First-principles data

We ran PBE+D3(BJ) on ordered GaSe0.625S0.375 [No. 156] (under biaxial strain of -3% in the (0001) plane) and found that its average in-plane normal stress (+ tensile, − compressive) is -4.029 GPa.
We ran rev-vdW-DF2 on MoSeTe [No. 186] and found that its E_f is -0.45 eV per atom.
When AgCuAl2 [P4mm] is calculated with rev-vdW-DF2, the average volume per atom is 15.3 Å3/atom.
We ran r2SCAN meta-GGA on KBSi2O6 [No. 19] (uniaxial strain ∥ [001]: -3%) and found that its unit-cell parameter a is 4.735 Å, its b-axis length is 10.01 Å, its unit-cell edge length c is 10.13 Å, its theoretical density is 2.795 g/cc, its average nearest-neighbour interatomic distance is 1.643 Å and its shortest K–X distance (X in the first shell) is 2.653 Å. In experiments on KBSi2O6 (P212121), a = 4.704, b = 9.963, c = 10.435 Å (diffraction, on the paper's own axes).
When Na2TaNbO6 [No. 146] (under biaxial strain of +1% in the (0001) plane) is calculated with AM05 (remark: doubtful), the mh* (harmonic average over directions) is 3.983 m₀.
We ran WC on Bi2TiAlO6 [No. 225] (remark: doubtful) and found that its DOS near EF (about ±0.2 eV) is 0.312 states/eV per atom.
When SnGeSi4 [No. 156] (uniaxial strain ∥ [1-100]: -1.5%) is calculated with GFN1-xTB (tight binding), the lowest ω_opt(Γ) (< 0 if imaginary) is 41.54 cm^-1.
When PHF2 [No. 19] (under biaxial strain of -2.25% in the (001) plane) is calculated with r2SCAN+D3(BJ), the average volume per atom is 11.7 Å3/atom.
We ran GGA-PBEsol on Na [Im-3m] and found that its DOS near EF (about ±0.2 eV) is 0.458 states/eV per atom, its Fermi velocity averaged over the Fermi surface is 10.71 10⁵ m/s, its Hill-averaged shear modulus GH is 2.81 GPa, its Hill Young's modulus EH is 7.54 GPa, its c11 is 8.82 GPa and its c12 is 7.37 GPa. Measurements on Na (Im-3m) find a shear modulus of 1.7 GPa (295 K, acoustic), a Young's modulus of 6.8 GPa (bcc), a C11 of 7.3 GPa (cubic, single crystal, 298 K, adiabatic) and a C12 of 6.3 GPa.
When MnFeCoNi [No. 10] (under biaxial strain of -2.25% in the (001) plane) is calculated with GGA-PBE, the average volume per atom is 10.6 Å3/atom.
We ran PET-OMAD-S (machine-learned potential) on In6P2As3Sb [No. 156] (under biaxial strain of +2% in the (0001) plane) and found that its ΔE vs. the undeformed cell is 4.472 meV/atom and its average in-plane normal stress (+ tensile, − compressive) is 1.538 GPa.
We ran vdW-DF-C09 on ZrTiS3Se [P3m1] (+5.4% shear strain between [1-100] and [0001]) and found that its ΔE vs. the undeformed cell is 3.801 meV/atom and its tangential stress is 1.147 GPa.
We ran mBJ on Pb2HfTiO6 [No. 123] and found that its calculated Eg^dir is 2.389 eV.
We ran GGA-PBEsol on Al3P2As [Cc] (remark: without LO-TO splitting) and found that its highest optical phonon frequency at Γ is 430 cm^-1.
When SnZrS2Se2 [P2/m] is calculated with PBE+D3(BJ), the theoretical density is 5.050 g/cc, the average nearest-neighbour interatomic distance is 2.622 Å, the unit-cell parameter a is 5.917 Å, the b-axis length is 3.702 Å, the unit-cell edge length c is 6.489 Å and the conventional unit-cell parameter β is 91.82 deg.
When Au2GePSb [No. 38] is calculated with GGA-PBEsol, the E_f is 0.18 eV per atom.